* Ni3Cu3Sn2 intermetallic in Pmm2, #25: PBE mean atomic volume 13.7 Å3/atom
* RhIrO4 in Cmmm: PBEsol bulk modulus 280 GPa
* lead cadmium sulfide PbCdS2 in P3m1, #156, pressurized to 2 GPa: r2SCAN CBM effective mass 0.41 m_0
* ordered In0.5Ga0.5S, free-standing 2D crystal, biaxially strained in plane by +2%: WC CBM effective mass 0.21 m_0
* NaCl-type LaP: PBE mean atomic volume 27.7 Å3/atom [measured: volume 27.18 Å³/atom (diffraction)]
* cubic SrTiO3 in Pm-3m, #221, pressurized to 1.5 GPa: PET-OMat-S (machine-learned potential) mean atomic volume 12.2 Å3/atom [measured: SrTiO3 (Pm-3m) at ambient pressure: volume 11.85 Å³/atom (diffraction)]
* ordered TiPtGe0.5Si0.5 in P-4m2, #115: PET-OMat-S (machine-learned potential) (remark: without LO-TO splitting) highest-frequency Γ mode without LO–TO splitting 329 1/cm
* copper selenide CuSe in P63/mmc, #194, initialized in the NiAs-type phase: MACE-MPA-0 (machine-learned potential) mean atomic volume 17.2 Å3/atom